Calculated properties

Q: What does r2SCAN meta-GGA give for CsK2BO3 (space group Pmmn)?
A: The crystallographic density Dx is 3.50 g cm⁻³, the energy relative to competing phases is -5 meV/atom and the cohesive energy is 4.53 eV/atom.

Task: estimate the r2SCAN+D4 result for SiOCl2 (space group C2/m).
Answer: E_f -1.88 eV/atom

Q: What does r2SCAN meta-GGA give for Ba3Zr2Os2O12 (space group Pn-3m)?
A: The energy relative to competing phases is 27 meV/atom.

Task: estimate the PBE0 result for Be₂NbH₉ (space group P1, No. 1).
Answer: calculated Eg^dir 5.03 eV and crystallographic density Dx 2.03 g cm⁻³

Task: estimate the r2SCAN+rVV10 result for Sn₂PbBa₆ (space group P-62m, No. 189).
Answer: bulk elastic modulus 24 GPa

Task: estimate the DFT (PBE) result for PdTa₃Se (space group P4/nmm, No. 129).
Answer: net magnetization 0.00 μB/atom

Q: What does r2SCAN+U give for MnVF4 (space group Cmmm)?
A: The calculated Eg^dir is 2.21 eV.

Q: What does r2SCAN meta-GGA give for MnRbI₃ (space group Imma, No. 74)?
A: The atomic volume is 38.2 Å^3/atom.

Task: estimate the r2SCAN+U+rVV10 result for MnNaF₃ (space group Pnma, No. 62).
Answer: E_f -2.97 eV/atom

Q: What does r2SCAN+rVV10 give for RbTlPbTe3 (space group Cmcm)?
A: The atomic volume is 37.4 Å^3/atom.

Task: estimate the r2SCAN+D4 result for SOCl₄ (space group Cm, No. 8).
Answer: net magnetization 0.00 μB/atom

Q: What does r2SCAN meta-GGA give for Os₄YLaB₄ (space group F222, No. 22)?
A: The net magnetization is 0.00 μB/atom.

Q: What does r2SCAN meta-GGA give for SnIr₃Li₄C (space group R3, No. 146)?
A: The crystallographic density Dx is 9.85 g cm⁻³, the cohesive energy is 4.49 eV/atom and the DOS at the Fermi level is 0.38 per eV per atom.

Q: What does r2SCAN meta-GGA give for Gd₃Si₂H₄ (space group Cmmm, No. 65)?
A: The E_f is -0.76 eV/atom.

Q: What does r2SCAN meta-GGA give for Y3Al (space group Pm-3m)?
A: The shear modulus G is 32 GPa and the modulus of elasticity is 80 GPa.

Task: estimate the r2SCAN+D4 result for NbCuBr₆ (space group R-3, No. 148).
Answer: crystallographic density Dx 5.01 g cm⁻³

Q: What does r2SCAN meta-GGA give for TiFeCo₂S₄ (space group Cm, No. 8)?
A: The crystallographic density Dx is 3.71 g cm⁻³ and the cohesive energy is 4.57 eV/atom.

When PbWO4 (I41/a) is measured, the band gap is 3.9 eV (scheelite), the optical gap is 4.3 eV (exciton peak from polarized reflectivity) and the density is 8.23 g/cm³ (tetragonal).
Q: What does HSE06 hybrid DFT give for scheelite-type PbWO4 (space group I41/a)?
A: The calculated Eg^dir is 4.71 eV, the calculated band-gap energy (incl. SOC) is 4.30 eV, the crystallographic density Dx is 8.25 g cm⁻³ and the energy relative to competing phases is -53 meV/atom.

Q: What does r2SCAN meta-GGA give for Re5Os2B4 (space group R-3m)?
A: The atomic volume is 11.6 Å^3/atom.

Task: estimate the r2SCAN meta-GGA result for AgYPb₂Se₄ (space group Cmmm, No. 65).
Answer: atomic volume 27.1 Å^3/atom

Q: What does DFT (PBE) give for Pt₃Mo (space group P6₃/mmc, No. 194)?
A: The shear modulus G is 100.2 GPa and the modulus of elasticity is 267 GPa.

Task: estimate the r2SCAN meta-GGA result for EuWO4Cl (space group P-1) (remark: the magnetic order is undecided).
Answer: net magnetization 0.86 μB/atom

Q: What does r2SCAN meta-GGA give for Cu₂MgCaAs₂ (space group P-3m1, No. 164)?
A: The net magnetization is 0.00 μB/atom.

Task: estimate the r2SCANh result for CdAlPS (space group Pmm2).
Answer: calculated Eg^dir 2.68 eV, crystallographic density Dx 3.73 g cm⁻³ and energy relative to competing phases 22 meV/atom

Task: estimate the r2SCAN+U result for NiMnSiO5 (space group C2/c).
Answer: calculated Eg^dir 1.78 eV

Q: What does r2SCAN meta-GGA give for YNi4Si (space group Cmmm)?
A: The shear modulus G is 79 GPa and the modulus of elasticity is 205 GPa.

Task: estimate the r2SCAN+D4 result for WO₃ (space group P31c, No. 159).
Answer: net magnetization 0.00 μB/atom

Task: estimate the HSEsol result for CdRbAs (space group P6₃/mmc, No. 194).
Answer: net magnetization 0.00 μB/atom

Task: estimate the r2SCAN meta-GGA result for MnPdAu (space group I4mm).
Answer: crystallographic density Dx 12.60 g cm⁻³, cohesive energy 3.96 eV/atom and DOS at the Fermi level 0.257 per eV per atom

Task: estimate the r2SCAN+U+rVV10 result for VO₃H₂ (space group C2/c, No. 15).
Answer: E_f -1.78 eV/atom

Task: estimate the r2SCAN meta-GGA result for CdLi₂Ge (space group P6₃/mmc, No. 194).
Answer: E_f -0.33 eV/atom

Task: estimate the r2SCAN meta-GGA result for IrFeMn₄ (space group P-1, No. 2) (remark: the magnetic order is undecided).
Answer: maximum local magnetic moment 3.61 μ_B, net magnetization 0.00 T, spin polarization ratio at the Fermi energy (absolute value) 0.0 % and energy gain of the FM state over the most stable alternative spin configuration -220.5 meV per magnetic atom